Computed values

| formula | space group | case | method | calculated direct band gap [eV] | experimental value |
|---|---|---|---|---|---|
| beta-Si3N4 | - | -1% axial strain in the [0001] direction | HSE06 hybrid DFT | 6.152 | unstrained Si3N4 (c (cubic), Fd-3m): band gap = 4.8 eV |
| TiO2 | Pca2_1 | keeping the ZrO2 lattice | DFT-LDA | 2.158 | unstrained TiO2 (anatase, I41/amd): smallest direct gap = 3.5 eV |
| SnSi4Ge5 | I-4m2 | - | r2SCAN+SOC | 0.389 | - |
| Cd5SSe4 | R3m | - | rSCAN | 1.002 | - |
| NaBeSb | P63/mmc | - | HSE06@PBE | 2.142 | - |
| AlB5N6 | P-62m | - | r2SCAN+rVV10 | 4.013 | - |
| MgZnO2 | R3m | - | PBE0 | 3.901 | MgZnO2 (alloy, P63mc): band gap = 4.5 eV (film) |
| Suzuki-type Li6MgBr8 | Fm-3m | - | GGA-PBE | 4.791 | - |
| Hg2GeSe4 | I-4 | +1.5% equibiaxial strain in (100) | HSE06@PBE | 1.141 | unstrained Hg2GeSe4 (I-4): band gap = 1.17 eV (powder, UV-vis diffuse reflectance) |
| BiSb3Se3Te3 | R3m | +1.6% strain along the [100] axis, no transverse cell relaxation | SCAN | 0.223 | - |
| NaLiP2Se4 | Cm | on the lattice of NaLiAs2Se4 | mBJ | 0.479 | - |
| Ga2AlN3 | P3m1 | - | GGA-PBEsol | 2.341 | Ga2AlN3 (alloy, P63mc): band gap = 4.09 eV (film, photoluminescence peak) |
| alpha-LiBO2 | - | -2.25% axial strain in the [001] direction | HSE06@PBE | 7.644 | unstrained LiBO2 (P21/c): optical gap = 7.56 eV (vacuum-UV transmission cutoff) |
| InScO3 | P3m1 | - | mBJ | 4.090 | - |
| zinc-blende BP | F-43m | - | GW (G0W0 from PBEsol) | 4.292 | BP (F-43m): smallest direct gap = 4.25 eV (film, photo- and electroreflectance) |
| RbLiMgF4 | P4/mmm | P = 8 GPa | WC | 5.924 | - |